We ran PBE+D3(BJ) on TaMoSe4 in P-6m2 and found that its lattice parameter a is 3.363 Å and its c lattice constant is 12.45 Å.

When monoclinic RbGeCl3 in P2_1/m is calculated with DFT-PBEsol, the lattice parameter a is 5.691 Å, the b-axis lattice constant is 6.946 Å, the volumetric mass density is 2.952 g/cm³, the mean distance to the closest neighbouring atom is 2.529 Å, the lattice parameter β (conventional cell) is 106.2 ° and the Rb–neighbour distance averaged over the 10 closest atoms is 3.476 Å. Experiment gives it a = 7.988, b = 6.941, c = 5.8 Å (diffraction, on the paper's own axes).